DFT results

In the lab, unstrained AgCl (Fm-3m) shows a volume of 21.33 Å³/atom (diffraction). B1 silver chloride (-1.5% [001] uniaxial strain) was studied in r2SCAN+D4, where its volume equals 21 Å^3/atom.

When unstrained YH3 (P-3c1) is measured, the volume is 9.57 Å³/atom (diffraction). Within PBEsol, YH3 (space group Fm-3m) (+2.4% biaxial strain in the (001) plane) is found to have a volume of 8 Å^3/atom.

NiPd (space group P-6m2, No. 187) was studied in PBEsol, where its volume equals 13 Å^3/atom.

BiCu (space group R-3m, No. 166) was studied in PBEsol, where its volume equals 21 Å^3/atom.

In the lab, unstrained Cu2SnS3 (Cc) shows a volume of 20.06 Å³/atom (293 K, diffraction). Within r2SCAN, mohite (dicopper tin trisulfide) (under biaxial strain of -2.4% in the (001) plane) is found to have a volume of 19 Å^3/atom.

Within PBEsol, LuYSe2F2 (space group R-3m, No. 166) (under biaxial strain of -0.8% in the (0001) plane) is found to have a volume of 20 Å^3/atom.

Measurements on Sn (Fd-3m) find a volume of 34.19 Å³/atom (diffraction). α-Sn (space group Fd-3m) was studied in r2SCAN, where its volume equals 35 Å^3/atom.

Within PET-OMat-S (machine-learned potential), Cu2Cd3MgO6 (space group P3m1, No. 156) (under biaxial strain of +0.8% in the (0001) plane) is found to have a volume of 14 Å^3/atom.

In the lab, Co (P63/mmc) at ambient pressure shows a volume of 11.07 Å³/atom (diffraction). Within MEAM (force field), α-cobalt (space group P6_3/mmc, No. 194) (under 10 GPa) is found to have a volume of 11 Å^3/atom.

ordered Hg0.5Zn0.5S (space group R3m, No. 160) (under biaxial strain of +3% in the (0001) plane) was studied in PET-OMat-S (machine-learned potential), where its volume equals 24 Å^3/atom.

Within PBEsol, GeSi5N8 (space group Pm) (-1% biaxial strain in the (010) plane) is found to have a volume of 11 Å^3/atom.

Within PBEsol, Cd2SSe (space group Cc) is found to have a volume of 26 Å^3/atom.

Within EAM (force field), Pb3Ag (space group I4/mmm, No. 139) (under biaxial strain of +0.75% in the (100) plane) is found to have a volume of 27 Å^3/atom.

GeSiCSn (space group Cm, No. 8) (under biaxial strain of +1.5% in the (001) plane) was studied in PBE, where its volume equals 19 Å^3/atom.

Within PBE+D3(BJ), HfSSe (space group P2/m, No. 10) (+1% [001] uniaxial strain) is found to have a volume of 23 Å^3/atom.

IrAgGa6 (space group P-6m2) was studied in PBEsol, where its volume equals 17 Å^3/atom.